{"formula": "rock-salt CaO", "case": "-0.8% uniaxial strain along [110]", "xc": "PBEsol", "E_strain [meV/atom]": 0.609, "σ_uniaxial (tensile > 0) [GPa]": -1.564}
{"formula": "La2BiO2", "sg": "I4/mmm", "xc": "r2SCAN", "lattice parameter a [Å]": 4.078, "c lattice constant [Å]": 14.25, "volumetric mass density [g cm⁻³]": 7.273, "average nearest-neighbor distance ⟨dNN⟩ [Å]": 2.642, "min. La–1NN distance [Å]": 2.373, "maximum first-shell bond length around lanthanum [Å]": 2.373, "experiment": "a = 4.084 Å (powder)"}
{"formula": "CuPd2", "sg": "I4/mmm", "xc": "r2SCAN", "incompressibility [GPa]": 178}
{"formula": "SnGeSi6", "sg": "P-42m", "case": "-2.4% biaxial strain in the (001) plane", "xc": "r2SCAN", "E_strain [meV/atom]": 13.23, "mean in-plane stress σ∥ (positive = tensile) [GPa]": -4.100}
{"formula": "Na2CaHfTe4", "sg": "P2/m", "xc": "WC", "remark": "doubtful: the gap is so narrow that the bands may be inverted", "electron effective mass [mₑ]": 0.31}
{"formula": "Ba2SrCaAu", "sg": "P4/mmm", "xc": "optB86b-vdW", "density of states within about 0.2 eV of the Fermi energy [states/eV per atom]": 0.852}
{"formula": "Sc2AsSe", "sg": "Pmmn", "xc": "r2SCAN", "incompressibility [GPa]": 88}
{"formula": "InGaAlVAs4", "sg": "Pm", "case": "+1.6% uniaxial strain along [100]", "xc": "SevenNet-0 (machine-learned potential)", "lowest optical phonon frequency at Γ (imaginary shown as negative) [cm⁻¹]": 43.29}
{"formula": "Sc4C2SbAs", "sg": "P-6m2", "xc": "MS-PBEl", "density of states within about 0.2 eV of the Fermi energy [states/eV per atom]": 0.283}
{"formula": "LuPt2Si2", "sg": "I4/mmm", "xc": "r2SCAN", "density of states within about 0.2 eV of the Fermi energy [states/eV per atom]": 0.512}
{"formula": "Ba2CaWO6", "sg": "C2/m", "xc": "AM05", "calculated bandgap [eV]": 2.91, "experiment": "Ba2CaWO6 (I4/m): optical gap 3.6 eV (at room temperature, from the onset of optical absorption)"}
{"formula": "Y3Ir2Zn", "sg": "P4/mmm", "xc": "r2SCAN", "remark": "doubtful: the k-mesh, or the interpolation on it, may be too coarse", "ħω_p (directional average) [eV]": 4.986, "in-plane Drude plasma frequency [eV]": 5.500, "ωp ∥ c [eV]": 3.755}